Task: estimate the PET-OMat-S (machine-learned potential) result for Ni₂FeMn in Imm2 ((100) in-plane biaxial strain of +1%).
Answer: mean atomic volume 11.2 Å³/atom

Q: What does GGA-PBE give for AgCuS in Pnma (+0.5% uniaxial strain along [010])?
A: The mean atomic volume is 18.6 Å³/atom.
In the lab, unstrained AgCuS (Pmc21) shows a volume of 17.58 Å³/atom (13 K, diffraction).

Task: estimate the GGA-PBEsol result for Cd3PSb in Pmm2 (-0.5% biaxial strain in the (001) plane).
Answer: cell length a 4.272 Å, unit-cell parameter b 4.524 Å, lattice constant c 6.746 Å, density 6.240 g/cm³, avg. NN distance rNN 2.705 Å and minimum first-shell distance around Cd 2.640 Å

Q: What does MEAM (force field) give for Ni₆CoMn in P4/mmm (remark: without LO-TO splitting)?
A: The highest Γ-point phonon frequency is 317 1/cm.